* vacancy-ordered double perovskite Cl6Cs2Sn, -0.75% biaxial strain in the (001) plane: r2SCAN meta-GGA atomic volume 31.5 Å³ per atom [expt.: unstrained Cl6Cs2Sn (Fm-3m): volume 30.77 Å³/atom (diffraction)]
* rhombohedral As4Ga3In2P (space group R3m, #160): PBE+D3 bulk modulus B 60 GPa